First-principles data

| Crystal | Symmetry | Case | Theory | Theoretical band gap Eg [eV] | experimental value |
|---|---|---|---|---|---|
| TiW5Al2C4 | P3m1 | - | DFT (PBEsol) | 0.00 | - |
| Cs4RbCuO2Te | P4/mmm | - | GW (G0W0@r2SCAN) | 1.71 | - |
| PdTe2 | P-3m1 | +2% uniaxial strain along [11-20], other dimensions held | HSE06 hybrid DFT | 0.00 | unstrained PdTe2 (P-3m1): band gap 0 eV (a metal, no gap) |
| TiPt2Se6 | P-3m1 | - | HSE06+D3(BJ) | 0.00 | - |
| FeIn3 | P42/mnm | constrained to the RuIn3 lattice | HSE06 hybrid DFT | 0.00 | - |
| CaZnSSe | P-4m2 | - | HSE06 hybrid DFT | 2.75 | - |
| La5Cu | P4/mmm | - | rVV10 | 0.00 | - |
| Na2InLaIBr5 | P1 | - | r2SCANh | 4.07 | - |
| MgPtZn | Amm2 | - | r2SCAN+SOC | 0.00 | - |
| GaAl4Sb5 | I-4 | - | GW (G0W0@PBEsol) | 1.47 | Al0.8Ga0.2Sb (alloy, F-43m): band gap 1.49 eV (300 K, cast ingot, p-type 8.6e17 to 2.8e18 cm-3, optical) |
| CaCu2Zn3 | P6/mmm | - | HISS | 0.00 | - |
| PtTeBr2 | P21/m | - | rev-vdW-DF2 | 0.71 | - |
| MoMnFeAl | P4mm | +3.6% biaxial strain in the (100) plane | HSE06 hybrid DFT | 0.00 | - |
| Cu2TeI6 | R-3 | - | DD-RSH-CAM | 2.21 | - |
| A15 V3Au | - | -1.6% isotropic strain within the (110) plane | DFT (PBEsol) | 0.00 | unstrained V3Au (A15, Pm-3n): band gap 0 eV (a metal, no gap) |
| CaBeSbH | P3m1 | - | TASK | 2.08 | - |
| CdB2GeO6 | R-3 | - | r2SCAN meta-GGA | 4.23 | - |
| Li2AlBS4 | I-4 | - | optB86b-vdW | 3.04 | - |
| Pb5S2Se2Te | R3m | +2% [0001] uniaxial strain | HISS | 0.97 | - |
| magnesium boron nitride (Mg3BN3) | P4/mmm | shear strain of +1.2% between the [110] and [001] directions | PBE0 | 1.97 | - |
| YScSn2 | Pm | - | HSE06 hybrid DFT | 0.00 | - |
| YScBi2O8 | P2 | - | HSE06 hybrid DFT | 2.74 | - |
| YLuVAsO8 | I-4m2 | - | r2SCAN meta-GGA | 3.82 | - |
| Tl2ZrCl4IBr | Cm | +1.5% isotropic strain within the (001) plane | HSE06 hybrid DFT | 3.49 | - |